EuWO4 (I41/a)
functional: r²SCAN0
formation energy: -2.80 eV/atom

Ga2SnGeS6 (Fdd2)
functional: HSEsol
calculated least direct gap: 2.13 eV

barium manganese trioxide (P63mc)
functional: optB88-vdW
formation energy: -2.61 eV/atom

epsilon-Cu3Sn (Cmcm)
functional: PET-MAD (a learned potential that was trained on r²SCAN), at its own relaxed structure and not DFT's
volume: 14.0 Å³/atom
observed: volume 14.29 Å³/atom (293 K, diffraction)

scacchite (MnCl2) (R-3m)
functional: rev-vdW-DF2
remark: in its own antiferromagnetic order
net magnetic moment: 0.00 μB/atom

SiI4 (Pa-3)
functional: r2SCAN
cohesive energy: 2.37 eV per atom
observed: cohesive energy 2.18 eV per atom (heats of formation)

rocksalt europium sulphide (Fm-3m)
functional: BEEF-vdW
remark: the same as its TO mode, since it is a metal in this method
LO phonon at Γ: 177 cm⁻¹
observed: zone-centre LO phonon 266.5 cm⁻¹ (cubic, IR measurement)

alpha-niobium(IV) oxide (I41/a)
functional: revPBE+D3
static dielectric constant: 40.9
observed: static permittivity 17.5 (low-temperature tetragonal, along c, 298 K, IR reflectance oscillator fit)